First-principles data

Task: estimate the r²SCAN+U result for monoclinic CoIn<sub>11</sub>Mo<sub>12</sub>O<sub>48</sub> in Cm.
Answer: largest atomic moment 2.58 μB, magnetisation 0.11 T and lead of parallel spins over the best other order -2 meV per magnetic atom

Q: What does r²SCAN, against HSE06's band edges give for Fe in an interstitial position (Fe<sub>i</sub>) in rutile (titanium dioxide)?
A: The defect's deepest level, from the nearer band edge is 1.59 eV.

Q: What does DFT-r2SCAN give for tetragonal Y<sub>3</sub>ZrRh<sub>4</sub> in P4/mmm?
A: The elongation of the equilibrium shape is 1.03, the flatness of the equilibrium shape is 1, the share of the equilibrium shape on its main form of face is 38 %, the mean surface energy of the equilibrium shape is 1.44 J/m², the formation energy of a 5 nm particle is -0.645 eV per atom and the sphericity of the equilibrium shape is 0.95.

Task: estimate the DFT-r2SCAN result for monoclinic YPd<sub>8</sub>Au<sub>2</sub> in C2/m.
Answer: density 12.43 g/cm³, energy above competing phases 12 meV/atom, cohesive energy 4.34 eV/atom and states at Fermi level 0.65 per eV per atom

When Au5Sn (R32) is measured, the density is 17.08 g/cm³ (ζ', hcp).
Task: estimate the DFT-r2SCAN result for ζ′-Au<sub>5</sub>Sn.
Answer: density 16.60 g/cm³, energy above competing phases 36 meV/atom, cohesive energy 3.40 eV/atom and states at Fermi level 0.28 per eV per atom

Task: estimate the r²SCAN+U result for Li4Co3Mn(PO4)4 in Pm.
Answer: volume 10 Å³ per atom

Task: estimate the HISS result for rhombohedral AlS (aluminum monosulfide) in R3m.
Answer: calculated band gap by HISS 2.57 eV and calculated excess of the least direct gap over the band gap by HISS 1.12 eV

Task: estimate the DFT-r2SCAN result for a (311) slab of cubic DyPdCu<sub>4</sub> in F-43m.
Answer: surface energy 1.6 J/m²

Q: What does DFT-r2SCAN give for a N self-interstitial (N<sub>i</sub>) in orthorhombic Ti<sub>3</sub>ZnN in Cmcm?
A: The binding energy of one added N atom is 1.90 eV, the volume that one added N atom takes up is 6.3 Å³ and the change of the cell's net moment with one N atom added is 0.00 μB.

Q: What does DFT-r2SCAN give for beta-CoSn<sub>3</sub>?
A: The bulk modulus is 53 GPa.

Experimentally, ZrO2 (P21/c) has a volume of 11.70 Å³/atom (diffraction).
Task: estimate the PBE0 result for baddeleyite (zirconia).
Answer: volume 12 Å³ per atom

Q: What does DFT-r2SCAN give for cubic Mg<sub>6</sub>SnO<sub>8</sub> in Fm-3m?
A: The hole self-trapping energy is 0.508 eV and the depth of the self-trapped hole's level is 1.69 eV.

Task: estimate the r²SCAN, against HSE06's band edges result for Cr replacing Y (Cr<sub>Y</sub>) in monoclinic Y<sub>2</sub>Mo<sub>4</sub>O<sub>15</sub> in P2<sub>1</sub>/c.
Answer: defect's donor level, below the conduction-band bottom 3.15 eV, defect's acceptor level, above the valence-band top 4.19 eV and defect's deepest level, from the nearer band edge 1.65 eV

Q: What does the study of doping limits (r²SCAN, against HSE06's band edges) give for monoclinic ordered Mg<sub>0.8</sub>Zn<sub>0.2</sub>O in C2/m?
A: The n-type doping limit below the conduction-band bottom is 1.34 eV, the p-type doping limit above the valence-band top is 0.35 eV and the lower doping limit is 0.35 eV.

Task: estimate the r²SCAN+rVV10 result for a neutral missing Te atom (V<sub>Te</sub>) in monoclinic PbY<sub>2</sub>Te<sub>4</sub> in P2/m.
Answer: change of the net moment by a vacancy 0.00 μB

Task: estimate the DFT-r2SCAN result for a (001) slab of tetragonal Fe<sub>6</sub>Ga<sub>2</sub>N in P4/mmm (remark: on the FeGa side of (001), next to Fe).
Answer: energy of H2's fragments side by side in r2SCAN 0.59 eV